Formula	Symmetry	System	Method	Average volume per atom [A^3/atom]	experiment
1T-HfS2	P-3m1	-	optB88-vdW	22.3	-
NiAs	F-43m	-	DFT (PBEsol)	17.7	NiAs (P63/mmc): volume 14.07 Å³/atom (diffraction)
NiAg	R-3m	+1% isotropic strain within the (11-20) plane	EAM (force field)	14.7	-
InGaAl2P4	Pm	+1.5% uniaxial strain along [010]	DFT (PBEsol)	21.6	-
epsilon-FeSi	P213	-	revPBE	11.2	-
NbMo3S4Se4	P3m1	+3% isotropic strain within the (0001) plane	PBE+D3(BJ)	19.7	-
IrCuAl	F-43m	-	DFT (PBE)	15.5	-
Zn2GeSnO6	R3	-	MACE-MPA-0+D3(BJ) (machine-learned potential)	10.9	-
BaSrTiHfO6	I-4	+1% isotropic strain within the (110) plane	PET-MAD-S 1.6 (machine-learned potential)	13.4	-
wurtzite AlN	P63mc	pressure: 3 GPa	DFT (PBEsol)	10.4	AlN (P63mc) at ambient pressure: volume 10.43 Å³/atom (diffraction)
Pd2Ge	P63/mmc	pressure: 6 GPa	PET-OMat-S (machine-learned potential)	14.8	-
Ba2OTe	R-3m	+0.75% isotropic strain within the (11-20) plane	DFT (PBE)	31.3	unstrained Ba2OTe (P4/nmm): volume 31.49 Å³/atom (200 K, diffraction)